lutetium scandium tantalum oxide (LuScTa2O8) [C2, monoclinic] (on the lattice of YLuTa2O8) was studied in DFT-PBEsol (remark: without LO-TO splitting), where its highest zone-center phonon equals 777 cm⁻¹.
Sn2CdZnP3As [P1, triclinic] was studied in MACE-MPA-0 (machine-learned potential) (remark: without LO-TO splitting), where its highest zone-center phonon equals 315 cm⁻¹.
titanium gallium silicide (TiGaSi) [Cmcm, orthorhombic] (at 6 GPa) was studied in hybrid DFT (HSE06) (remark: without LO-TO splitting), where its highest zone-center phonon equals 425 cm⁻¹.
Within PET-OMat-S (machine-learned potential), the Mo-Ru-Al compound MoRu4Al3 [P4/mmm, tetragonal] (remark: without LO-TO splitting) is found to have a highest zone-center phonon of 368 cm⁻¹.
the Hf-Nb-Pd compound Hf3NbPd8 [Immm, orthorhombic] was studied in DFT-PBEsol (remark: without LO-TO splitting), where its highest zone-center phonon equals 201 cm⁻¹.
Within DFT (r2SCAN), ZnMg3STe3 [R3m, rhombohedral] (on the lattice of Cd3ZnSTe3) (remark: without LO-TO splitting) is found to have a highest zone-center phonon of 342 cm⁻¹.
B20 CoSi [P213] (+2.4% uniaxial strain along [110]) was studied in DFT (r2SCAN) (remark: without LO-TO splitting), where its highest zone-center phonon equals 442 cm⁻¹. Experiment gives unstrained CoSi (B20 cubic, P213) a highest zone-centre phonon of 423.4 cm⁻¹ (single crystal, 40 K, inelastic neutron scattering).
Within DFT (r2SCAN), Ba2IrCu [R3m] (remark: without LO-TO splitting) is found to have a highest zone-center phonon of 184 cm⁻¹.
Ga2In3N4As [R3m, rhombohedral] was studied in DFT (r2SCAN) (remark: without LO-TO splitting), where its highest zone-center phonon equals 658 cm⁻¹.
Within DFT-PBEsol, ZnLaPN [R3m, rhombohedral] (remark: without LO-TO splitting) is found to have a highest zone-center phonon of 493 cm⁻¹.
Within hybrid DFT (HSE06), Tl2SCl4IBr [I4mm, tetragonal] (remark: without LO-TO splitting) is found to have a highest zone-center phonon of 335 cm⁻¹.
Within hybrid DFT (HSE06), MoPt2-type Pt2W (+1% biaxial strain in the (001) plane) (remark: without LO-TO splitting) is found to have a highest zone-center phonon of 194 cm⁻¹.
Within hybrid DFT (HSE06), osmium arsenide (Os3As2) [P-3m1, trigonal] (+3% shear strain between [0001] and [11-20]) (remark: without LO-TO splitting) is found to have a highest zone-center phonon of 293 cm⁻¹.
copper zinc yttrium selenide (Cu2ZnY2Se5) [Cm, monoclinic] was studied in DFT-PBEsol (remark: without LO-TO splitting), where its highest zone-center phonon equals 249 cm⁻¹.
Within DFT (r2SCAN), CsNaLiTaS4 [I-4] (at 3 GPa) (remark: without LO-TO splitting) is found to have a highest zone-center phonon of 448 cm⁻¹.
MgCd2HgTe4 [P-42m] (at 2 GPa) was studied in DFT-PBEsol (remark: without LO-TO splitting), where its highest zone-center phonon equals 266 cm⁻¹.
VZrTa2Ge2 [I4mm] was studied in PET-MAD-S 1.6 (machine-learned potential) (remark: without LO-TO splitting), where its highest zone-center phonon equals 287 cm⁻¹.
YBS3 [C2/m] (+2.25% biaxial strain in the (001) plane) was studied in DFT (r2SCAN) (remark: without LO-TO splitting), where its highest zone-center phonon equals 659 cm⁻¹.
magnesium cadmium zinc telluride (Mg3Cd2ZnTe6) [P3m1, trigonal] was studied in PET-OMat-S+D3(BJ) (machine-learned potential) (remark: without LO-TO splitting), where its highest zone-center phonon equals 280 cm⁻¹.
the Nb-Au compound NbAu4 [I4/m, tetragonal] (-1.6% uniaxial strain along [001]) was studied in DFT-PBEsol (remark: without LO-TO splitting), where its highest zone-center phonon equals 167 cm⁻¹.
SrSbPO6 [P312, trigonal] was studied in SevenNet-0 (machine-learned potential) (remark: without LO-TO splitting), where its highest zone-center phonon equals 742 cm⁻¹.
In2Au2TeSe3 [C2, monoclinic] was studied in DFT-PBEsol (remark: without LO-TO splitting), where its highest zone-center phonon equals 218 cm⁻¹.
barium scandium oxide (Ba3Sc4O9) [R-3, rhombohedral] was studied in DFT-PBEsol (remark: without LO-TO splitting), where its highest zone-center phonon equals 717 cm⁻¹.
Within PET-OMat-S (machine-learned potential), Sr2GeSe3 [P-3m1, trigonal] (remark: without LO-TO splitting) is found to have a highest zone-center phonon of 178 cm⁻¹.